DFT results

ordered GaP$_{0.5}$As$_{0.5}$ (P3m1) by DFT-PBE → bulk elastic modulus 68 GPa
TiPdSi2 (Pmc21), -1% biaxial strain in the (100) plane by DFT-PBEsol → theoretical bandgap energy 0.00 eV
thortveitite-type In2Ge2O7 (C2/m) by DFT (LDA) → theoretical bandgap energy 1.84 eV; vs experimental value: band gap 4.43 eV
SSe$_3$Sn$_6$Te$_2$ (P3m1) by DFT-PBEsol → E$_{form}$ -0.39 eV atom⁻¹
GaIn$_3$Se$_3$Te (P3m1), -3.6% uniaxial strain parallel to [1-100] by PET-OMat-S+D3(BJ) (machine-learned potential) → energy relative to the unstrained structure 6.154 meV per atom, uniaxial stress σ (positive in tension) -1.865 GPa
CsF$_4$Ga (I-4m2) by SCAN → electron effective mass m* 0.60 m_e
1T-HfS2 (P-3m1), -1.5% biaxial strain in the (0001) plane by DFT (LDA) → reciprocal of the direction-averaged inverse hole effective mass 0.567 m_e, energy relative to the unstrained structure 5.739 meV per atom, average in-plane stress (tensile positive) -2.808 GPa
ordered Rb$_{0.5}$K$_{0.5}$CdF$_{3}$ (Fm$\bar{3}$m), keeping the RbKZn$_{2}$F$_{6}$ lattice by HSE06@PBE → theoretical direct band gap 5.095 eV
PSbSr (P4/nmm) by DFT (r2SCAN) → V/N 29.1 Å3/atom
ordered Al$_{0.5}$In$_{0.5}$N (P-4m2) by GW (G0W0 from PBE) → theoretical direct band gap 1.868 eV; vs experimental value: Al0.5In0.5N (alloy, wurtzite, P63mc): optical gap 2.56 eV (film, sputtered on sapphire, degenerate n-type 10^20-10^21 cm-3, Burstein-Moss shifted)
rocksalt CHf by DFT (r2SCAN) → D(E) averaged from about 0.2 eV below to about 0.2 eV above E$_F$ 0.121 states/eV per atom, G$_H$ 195.3 GPa, Hill Young's modulus E$_H$ 463.2 GPa, second-order elastic constant C$_{11}$ 521.2 GPa, second-order elastic constant C$_{12}$ 107.9 GPa, second-order elastic constant C$_{44}$ 188.2 GPa; vs experimental value: shear modulus 193 GPa (polycrystal, 298 K, C/Hf 0.967, adjusted to zero porosity), Young's modulus 424.4 GPa (298 K, density 11.94 g/cm3), C11 500 GPa (B1 NaCl, 298 K), C12 114 GPa (B1 NaCl, 298 K), C44 180 GPa
C$_2$Sr (C2/c), keeping the CaC$_2$ lattice by RPBE (remark: without LO-TO splitting) → ω$_{max}$(Γ) 1896 cm⁻¹; vs experimental value: unstrained C2Sr (I4/mmm): highest zone-centre phonon 1850 cm⁻¹ (powder)
Al$_2$As$_2$In$_2$PSb (C2) by DFT-PBE → reciprocal of the direction-averaged inverse hole effective mass 0.107 m_e
YLuO3 (P3m1), +2% biaxial strain in the (11-20) plane by AM05 → theoretical bandgap energy 3.92 eV
CrHf$_4$N$_5$ (I4/m), under biaxial strain of -3% in the (001) plane, other dimensions fixed by MACE-MPA-0 (machine-learned potential) → energy relative to the unstrained structure 40.41 meV per atom, average in-plane stress (tensile positive) -21.78 GPa
BiPb (Pm-3m) by TPSS → D(E) averaged from about 0.2 eV below to about 0.2 eV above E$_F$ 0.618 states/eV per atom, average electron speed at the Fermi level 11.20 10⁵ m/s
ordered CdS$_{0.6}$Te$_{0.4}$ (R3m) by DFT (r2SCAN) → min. optical phonon freq. at Γ (imag. as negative) 20.93 cm⁻¹
GeHfO$_4$ (P-42$_1$m) by DFT (r2SCAN) → bulk elastic modulus 231 GPa; vs experimental value: GeHfO4 (I41/a): bulk modulus 242 GPa
O$_6$Sr$_2$TaTi (P4/mmm), +3% uniaxial strain parallel to [100] by PBE+rVV10L → D(E) averaged from about 0.2 eV below to about 0.2 eV above E$_F$ 0.229 states/eV per atom
Al$_2$O$_6$SiZn (P-3m1), at 4.5 gigapascals by HSE06@PBE → theoretical bandgap energy 2.76 eV
wolframite-type NbO$_4$Sc (P2/c), biaxial ε$_∥$ = +2%, (001) plane by GW (G0W0 from PBE) → theoretical bandgap energy 5.14 eV; vs experimental value: unstrained NbO4Sc (monoclinic wolframite-type, P2/c): band gap 4.8 eV (powder, UV-vis diffuse reflectance)
AsInPSb (Pmm2) by DFT-PBE → D(E) averaged from about 0.2 eV below to about 0.2 eV above E$_F$ 0.276 states/eV per atom
CaCoOS (Cmcm) by MACE-MPA-0 (machine-learned potential) → bulk elastic modulus 76 GPa
W2PtGe5 (P4/mmm) by DFT-PBEsol → V/N 15.7 Å3/atom